Simulation summary

PBEsol0 run on indium gallium aluminum phosphide InGaAlP3 (P3m1, #156) finished: theoretical direct gap E_g,dir = 2.492 eV
GW (G0W0@PBE) run on rhombohedral TiBaO3, +1.5% biaxial strain parallel to (0001) finished: theoretical direct gap E_g,dir = 4.914 eV; vs measured: unstrained TiBaO3 (P4mm): smallest direct gap = 3.05 eV (298 K, optical absorption)
PBE0@PBE run on lithium barium tantalum oxide Li2BaTa2O7 (I4/mmm, #139), +1.5% [110] uniaxial strain, lateral dimensions fixed finished: theoretical direct gap E_g,dir = 5.005 eV
GLLB-SC run on gallium aluminum oxide GaAlO3 (R3c, #161), -0.8% biaxial strain parallel to (0001) finished: theoretical direct gap E_g,dir = 6.241 eV; vs measured: GaAlO3 (alloy, R-3c): band gap = 6.45 eV (film, XPS energy-loss onset)
HSE06@PBE run on Ga2InAl5Sb2As6 (Pm, #6) finished: theoretical direct gap E_g,dir = 1.300 eV
rVV10 run on tetragonal Ruddlesden-Popper Sr3Hf2O7 (I4/mmm), at 1.5 GPa finished: theoretical direct gap E_g,dir = 3.942 eV
HSE06@PBE run on Al2Ga3B3N8 (Pmm2, #25) finished: theoretical direct gap E_g,dir = 3.084 eV
DFT-HSE06 run on rhombohedral GeTe finished: theoretical direct gap E_g,dir = 0.696 eV
DFT (LDA) run on ordered In0.75Sc0.25N (Pc, #7) finished: theoretical direct gap E_g,dir = 0.944 eV
B3LYP run on CaNaAsO4 (Pnma, #62), +4.5% biaxial strain parallel to (001) finished: theoretical direct gap E_g,dir = 5.557 eV
HSE06@PBE run on spinel Ga2MgO4 (Fd-3m, #227) finished: theoretical direct gap E_g,dir = 5.004 eV
DFT-PBEsol run on BN (Fmm2) finished: theoretical direct gap E_g,dir = 4.450 eV; vs measured: BN (hexagonal (h-BN), P63/mmc): smallest direct gap = 6.45 eV (film, doped, 300 K, photocurrent excitation spectroscopy)